Calculated properties

formula, symmetry, lab value, functional, remark, result
α-germanium monotelluride, -, "optical gap 0.8 eV (crystalline, approximate absorption edge, probably Burstein-shifted above the true gap)", HSE06 hybrid DFT, -, computed bandgap 0.80 eV
cadmium cyanamide (CdCN2), "P-6m2, hexagonal", -, r2SCAN+rVV10, -, computed bandgap 1.75 eV
NiHgF5, "Immm, orthorhombic", -, r2SCAN+U, -, volume 14.1 A^3/atom
antiperovskite InPr3N, -, -, r2SCAN+rVV10, 4f moments left out, net magnetization 0.00 μ_B/atom
PtV, "P4/mmm, tetragonal", volume 14.08 Å³/atom (diffraction), DFT (PBE), -, volume 14.3 A^3/atom
Os2CaAs2, "I4/mmm, tetragonal", -, r2SCAN+rVV10, -, net magnetization 0.00 μ_B/atom
Be3Eu3AsP2, "P-62m, hexagonal", -, r2SCAN+rVV10, -, highest magnetic moment on any atom 6.89 μ_B; saturation magnetization 1.62 T; magnitude of the spin polarization at the Fermi level 14 %; min(E_non-FM) − EFM 21 meV per magnetic atom
Bi3SeS2I3, "P6_3cm, hexagonal", -, r2SCAN+D4, -, formation energy -0.47 eV atom⁻¹